Computed values

Pt₅AgP [P4/mmm, no. 123]
functional: DFT (r2SCAN)
cell volume per atom: 16 Å³/atom

simple cubic elemental silicon
functional: DFT (PBEsol)
cell volume per atom: 16 Å³/atom
expt.: Si (Fd-3m): volume = 20.02 Å³/atom (298 K, diffraction)

BaZnO2 [P4/nmm]
functional: DFT (PBEsol)
cell volume per atom: 15 Å³/atom
expt.: BaZnO2 (P3121): volume = 16.84 Å³/atom (diffraction)

rutile tin(IV) oxide, (100)-plane biaxial strain: -3%
functional: MACE-MPA-0 (machine-learned potential)
cell volume per atom: 12 Å³/atom
expt.: unstrained SnO2 (P42/mnm): volume = 11.97 Å³/atom (diffraction)

PtNi [Pmmn, no. 59], uniaxial strain ε = +1% along [001]
functional: CHGNet 0.3.0 (machine-learned potential)
cell volume per atom: 13 Å³/atom

Ga₂S₂Te [I4₁md, no. 109], uniaxial strain ε = -0.5% along [100]
functional: DFT (PBEsol)
cell volume per atom: 25 Å³/atom

CdCrF₆ [R3̄, no. 148]
functional: DFT (r2SCAN)
cell volume per atom: 13 Å³/atom
expt.: volume = 13.42 Å³/atom (diffraction)

Pd2CuAl [P4/mmm]
functional: rMS-RPBEl
cell volume per atom: 14 Å³/atom